DFT results

Compound  Symmetry  Case  experimental value  Theory  Remark  Result
fluorite-type PtGa₂  -  gold-on-platinum substitution, 1 out of 8  -  r2SCAN+rVV10  doubtful  density of states within about 0.4 eV of the Fermi energy 0.404 states/eV per atom
(001) rocksalt cadmium(II) sulfide surface  Fm3̄m  10.8 Å thick  bulk CdS (P63mc): band gap 2.58 eV (at 1.3 K)  GGA-PBE  -  computed direct band gap 1.648 eV
CdTiCl₆  C2  -  -  LDA  -  computed E_gap 1.77 eV
CoNiCu  P3m1  (11-20) surface, 3.7 Å film  -  r²SCAN  -  work function Φ 4.35 eV